Computed values

tungstenite (tungsten disulphide) [P6₃/mmc, No. 194], sheared by +1.2% between the [1-100] and [0001] axes by HSE06+D3 -> computed VBM–CBM gap 1.68 eV [measured: unstrained WS2 (2H, P63/mmc): band gap 1.35 eV]